{"compound": "TiCuAl", "space_group": "I4mm", "method": "EAM (force field)", "remark": "doubtful: it relaxed to a cell whose proportions differ from the given one's by over 8%", "K0 [GPa]": 80}
{"compound": "HfNiGe", "space_group": "F4̄3m", "method": "r2SCAN meta-GGA", "remark": "without LO-TO splitting", "top zone-centre optical mode [1/cm]": 248}
{"compound": "L11 PtCu", "system": "+4.5% uniaxial strain along [0001]", "method": "DFT-LDA", "remark": "doubtful", "density of states N(E) averaged over approximately EF ± 0.2 eV [states/eV per atom]": 0.383}
{"compound": "alpha-GeTe", "space_group": "R3m", "system": "-1% biaxial strain in the (0001) plane", "method": "revPBE", "reciprocal of the direction-averaged inverse hole effective mass [m₀]": 0.218, "experiment": "GeTe (R3m): hole mass 0.3 m_e (2e+20 carriers per cm³, density-of-states)"}
{"compound": "CaCl2", "space_group": "Fm-3m", "method": "DFT (PBEsol)", "enthalpy of formation [eV per atom]": -2.4, "experiment": "CaCl2 (Pnnm): formation enthalpy -190 kcal/mol"}
{"compound": "Na", "space_group": "Im-3m", "system": "at 2 GPa", "method": "DFT (PBEsol)", "density of states N(E) averaged over approximately EF ± 0.2 eV [states/eV per atom]": 0.414, "mean magnitude of the group velocity on the Fermi surface [10⁵ m/s]": 11.09, "direction-averaged ωp [eV]": 6.557, "ρ0λ averaged over transport directions [10⁻¹⁶ Ω m²]": 12.34, "experiment": "Na (bcc, Im-3m) at ambient pressure: plasma energy 5.71 eV (optical)"}
{"compound": "Cs3NaCl4", "space_group": "Pm-3m", "method": "DFT (PBEsol)", "CBM effective mass [m₀]": 0.48}
{"compound": "Al₂GaN₃", "space_group": "Immm", "method": "DFT (PBEsol)", "ρ [g cm⁻³]": 5.295, "average nearest-neighbour interatomic distance [Å]": 2.030, "lattice parameter a [Å]": 2.904, "b-axis lattice constant [Å]": 4.106, "lattice constant c [Å]": 8.716, "⟨d⟩ from the Al site to its 6 NNs [Å]": 2.042}
{"compound": "GaBAs₂", "space_group": "I4̄2d", "method": "DFT (PBEsol)", "modulus of rigidity (Hill average) [GPa]": 71.34, "Young's modulus E in the Hill approximation [GPa]": 172.7, "elastic stiffness constant C11 [GPa]": 174.6, "elastic stiffness constant C12 [GPa]": 61.66, "elastic stiffness constant C13 [GPa]": 65.51}
{"compound": "antiperovskite Sc₃InN", "space_group": "Pm3̄m", "method": "r2SCAN meta-GGA", "electron-phonon coupling strength λ": 0.170, "electronic mean free path ℓ at 300 K [nm]": 9.813}
{"compound": "VWSi", "space_group": "F4̄3m", "method": "r2SCAN meta-GGA", "magnetic moment [μB per atom]": 0.4}
{"compound": "CaMgSi₂O₆", "space_group": "R3̄", "method": "DFT (PBEsol)", "enthalpy of formation [eV per atom]": -2.9, "experiment": "CaMgSi2O6 (diopside, C2/c): formation enthalpy -3206.2 kJ/mol (298 K)"}
{"compound": "Ge2STe", "space_group": "R-3m", "method": "r2SCAN meta-GGA", "ρ [g cm⁻³]": 5.517, "average nearest-neighbour interatomic distance [Å]": 2.797, "lattice parameter a [Å]": 4.030, "lattice constant c [Å]": 19.57, "⟨d⟩ from the Ge site to its 6 NNs [Å]": 2.845}
{"compound": "TaWCo₆", "space_group": "P6̄m2", "method": "DFT (PBE)", "enthalpy of formation [eV per atom]": -0.2}
{"compound": "ordered In₀.₅Al₀.₅P", "space_group": "P4̄m2", "system": "+1.6% biaxial strain in the (100) plane", "method": "GW (G0W0 from PBEsol)", "calculated Eg (direct) [eV]": 2.140, "experiment": "In0.5Al0.5P (zincblende random alloy, F-43m): smallest direct gap 2.6 eV (film, low-temperature optical absorption)"}
{"compound": "NaLi2Sb", "space_group": "Fm-3m", "method": "GW (G0W0 from PBE)", "calculated Eg (direct) [eV]": 2.658}
{"compound": "Sc₂BGe₂", "space_group": "I4/mmm", "method": "r2SCAN meta-GGA", "ρ [g cm⁻³]": 4.243, "average nearest-neighbour interatomic distance [Å]": 2.234, "lattice parameter a [Å]": 3.866, "lattice constant c [Å]": 12.88, "Ge-site bond distance averaged over the first neighbor shell [Å]": 1.941}
{"compound": "white tin (Sn)", "system": "+0.8% biaxial strain in the (001) plane", "method": "GFN1-xTB (tight binding)", "remark": "without LO-TO splitting", "top zone-centre optical mode [1/cm]": 200, "experiment": "unstrained Sn (beta-Sn, body-centred tetragonal, I41/amd): highest zone-centre phonon 125.1 cm⁻¹ (300 K, Raman scattering)"}
{"compound": "ordered Na₀.₇₅Li₁.₂₅O", "space_group": "P4̄3m", "method": "DFT (PBEsol)", "CBM effective mass [m₀]": 0.49}
{"compound": "BaAlSiH", "space_group": "P3m1", "method": "DFT-LDA", "calculated energy gap [eV]": 0.6}
{"compound": "rock-salt BaS", "space_group": "Fm-3m", "method": "DFT (PBEsol)", "polycrystalline longitudinal elastic wave velocity vl [km s⁻¹]": 4.298, "polycrystalline shear wave velocity [km s⁻¹]": 2.432, "Debye temperature from elastic constants [K]": 253.9}
{"compound": "NbSiC₂", "space_group": "P3m1", "method": "PET-OMat-S (machine-learned potential)", "remark": "without LO-TO splitting", "top zone-centre optical mode [1/cm]": 705}
{"compound": "HfSiC₂", "space_group": "P3m1", "method": "DFT-LDA", "remark": "doubtful", "mean high-frequency relative permittivity": 12.16, "directionally averaged long-wavelength refractive index": 3.488}
{"compound": "NbAlC", "space_group": "P4/nmm", "method": "PET-MAD-S 1.6 (machine-learned potential)", "remark": "doubtful: the cell is unstable against strain in DFT", "K0 [GPa]": 190}
{"compound": "Sr₂ZnP₂", "space_group": "I4/mmm", "method": "rev-vdW-DF2", "reciprocal of the direction-averaged inverse hole effective mass [m₀]": 0.393, "elastic stiffness constant C11 [GPa]": 81.43, "elastic stiffness constant C12 [GPa]": 27.36, "elastic stiffness constant C13 [GPa]": 7.67, "elastic stiffness constant C33 [GPa]": 94.24}
{"compound": "NbTiN2", "space_group": "P4/nmm", "method": "PET-MAD-S 1.6 (machine-learned potential)", "modulus of rigidity (Hill average) [GPa]": 123.3, "Young's modulus E in the Hill approximation [GPa]": 322.2, "elastic stiffness constant C11 [GPa]": 435.0, "elastic stiffness constant C12 [GPa]": 263.9, "elastic stiffness constant C13 [GPa]": 147.3, "elastic stiffness constant C33 [GPa]": 520.9}
{"compound": "ordered Si₀.₅Ge₀.₂₅Sn₀.₂₅", "space_group": "P4̄m2", "system": "-1.5% biaxial strain in the (001) plane, other dimensions held", "method": "PET-OMat-S (machine-learned potential)", "strain energy Es [meV per atom]": 5.114, "mean in-plane stress σ∥ (positive = tensile) [GPa]": -2.261}
{"compound": "B1 RbBr", "method": "DFT-LDA", "isotropic Poisson ratio (VRH)": 0.308, "polycrystalline longitudinal elastic wave velocity vl [km s⁻¹]": 2.819, "polycrystalline shear wave velocity [km s⁻¹]": 1.485, "Debye temperature from elastic constants [K]": 148.4, "experiment": "Poisson's ratio 0.267 (298.15 K), longitudinal speed of sound 2.58 km/s (298 K), transverse speed of sound 1.403 km/s (isotropic speed), Debye temperature 134 K (rocksalt, calorimetric, low-temperature limit)"}
{"compound": "beta′-MgAg", "system": "+1.5% biaxial strain in the (001) plane", "method": "DFT-LDA", "density of states N(E) averaged over approximately EF ± 0.2 eV [states/eV per atom]": 0.264, "mean magnitude of the group velocity on the Fermi surface [10⁵ m/s]": 12.94, "strain energy Es [meV per atom]": 1.409}
{"compound": "fcc Ir", "space_group": "Fm3̄m", "system": "+1.2% uniaxial strain along [001]", "method": "PBEsol+SOC", "average volume per atom [Å³ per atom]": 14, "experiment": "unstrained Ir (Fm-3m): volume 14.15 Å³/atom (diffraction)"}
{"compound": "Hf₂TiTaN₄", "space_group": "I4̄m2", "method": "PET-MAD-S 1.6 (machine-learned potential)", "lowest optical phonon frequency at Γ (imaginary shown as negative) [1/cm]": -73.87}
{"compound": "gamma-TiAl", "system": "at 4 GPa", "method": "EAM (force field)", "lowest optical phonon frequency at Γ (imaginary shown as negative) [1/cm]": 292.2}